Simulation summary

- TaNbP$_{2}$ (space group Imm2), under uniaxial strain of +1% in the [100] direction, other dimensions fixed: MACE-MPA-0 (machine-learned potential) (remark: without LO-TO splitting) highest phonon wavenumber at q = 0 (without LO–TO splitting) 303 cm^-1
- B4 MgO, -1.5% isotropic strain within the (11$\bar{2}$0) plane: GGA-PBEsol atomic volume 12 Å^3/atom; vs measured: unstrained MgO (Fm-3m): volume 9.35 Å³/atom (300 K, diffraction)
- ScAlN$_{2}$ (space group Cm), under uniaxial strain of +3% in the [001] direction, other dimensions fixed: GGA-PBE strain energy 4.972 meV atom⁻¹, axial stress under uniaxial loading (tensile positive) 4.565 GPa
- 9R Li: GGA-PBE ρ$_{0λ}$ within the basal plane 9.513 10⁻¹⁶ Ω m², ρλ figure of merit for c-axis transport 9.862 10⁻¹⁶ Ω m²
- TiMoN (space group I$\bar{4}$m2), -1.6% isotropic strain within the (001) plane: GGA-PBE near-Fermi-level density of states (DOS, window half-width ≈ 0.2 eV) 0.598 states/eV per atom, strain energy 9.186 meV atom⁻¹, mean biaxial stress (tension positive) -7.391 GPa
- Co$_{3}$Ag$_{3}$Sn$_{2}$ (space group R3m): DFT-LDA near-Fermi-level density of states (DOS, window half-width ≈ 0.2 eV) 0.992 states/eV per atom, spin polarization near the Fermi level -56.13 %, maximum local spin moment 1.473 Bohr magnetons
- In$_{6}$GaAlN$_{8}$ (space group Pm): PBE0@PBE calculated minimum direct energy gap 1.681 eV
- rock-salt CeN: GGA-PBEsol atomic volume 16 Å^3/atom; vs measured: volume 15.73 Å³/atom (diffraction)
- wurtzite CdTe: GGA-PBEsol lowest ω$_{opt}$(Γ) (< 0 if imaginary) 27.20 cm^-1
- HgZn$_{2}$S$_{2}$Se (space group P3m1): GGA-PBEsol bulk modulus 67 GPa
- Zr2N2O (space group I4/mmm), at 1.5 GPa: GGA-PBEsol relative change in volume ΔV/V$_{0}$ -0.948 %
- Bi$_{2}$SeTe$_{2}$, two-dimensional crystal: GGA-PBE (remark: doubtful) E$_{vac}$ − E$_{CBM}$ 4.4 eV